Computed values

GGA-PBE run on LaTiO3 [#164] finished: largest spin moment on one atom = 0.888 μB [experiment: LaTiO3 (Pnma): ordered moment = 0.57 μB (for Ti, at a low temperature, by neutron diffraction, on a powder)]
LDA run on 2H-SnS2, -1.6% biaxial strain in the (0001) plane finished: volume = 21.1 Å³/atom
HSE06 run on 1T-SnSe2 [P-3m1], +1.5% uniaxial strain along [11-20] finished: calculated smallest direct gap = 1.225 eV [experiment: unstrained SnSe2 (CdI2 type, P-3m1): smallest direct gap = 1.97 eV (single crystal, 77 K, allowed direct transitions, optical absorption edge)]
GGA-PBE run on SmPtSi3 [I4mm], -0.5% biaxial strain in the (001) plane finished: lattice constant a = 4.283 Å, lattice constant c = 9.776 Å, density = 7.957 g/cm³, mean distance to the nearest neighbour = 2.557 Å, shortest distance from Sm to its first shell of neighbours = 3.143 Å, longest distance from Sm to its first shell of neighbours = 3.418 Å